Simulation summary

Calculations on Ga2ScLa (Cmmm) with BLYP yield a density of states within about 0.4 eV of the Fermi level of 0.684 states/eV per atom.

With GGA-PBEsol, we obtain for SnLa2CaO6 (R3) a mean electron effective mass of 0.62 electron masses.

With BEEF-vdW, we obtain for Al3PtLa2 (R-3m) a density of states within about 0.2 eV of the Fermi level of 0.569 states/eV per atom.

Calculations on HgCu2BrCl2I (P1) (under biaxial strain of +1.6% in the (001) plane) with HSE yield a lowest optical phonon at the zone centre (negative if imaginary) of 31.97 cm⁻¹.

Calculations on ordered In0.6Al0.4As (R3m) (pressurized to 3 GPa) with SCAN+rVV10 yield a volume of 25 Å³ per atom.

Calculations on RhRbF6 (R-3m) with HSE yield a formation energy of -1.9 eV per atom.

Calculations on ordered Ga0.5Al0.5N (R3m) with GGA-PBEsol yield a volume of 11 Å³ per atom.

With PET-OMat-S+D3(BJ) (machine-learned potential), we obtain for GaTeCl (P21/m) a volume of 29 Å³ per atom. Experiment gives GaTeCl (Pnnm) a volume of 28.80 Å³/atom (diffraction).

Calculations on Co5Rh4Ru (P4/mmm) with r²SCAN yield a lowest optical phonon at the zone centre (negative if imaginary) of 81.01 cm⁻¹.

Calculations on Be4SO7 (F-43m) with PBEsol+D3 yield a mean electron effective mass of 0.32 electron masses.

With DFT-LDA, we obtain for rock salt barium oxide (pressurized to 8 GPa) (remark: without LO-TO splitting) a highest zone-center phonon frequency of 125 cm⁻¹. In experiments on BaO (Fm-3m) at ambient pressure, the highest zone-centre phonon is 146 cm⁻¹ (infrared TO mode).

Calculations on Sn3TiS8 (P2/m) with r2SCAN+rVV10 yield a mean electron effective mass of 0.74 electron masses.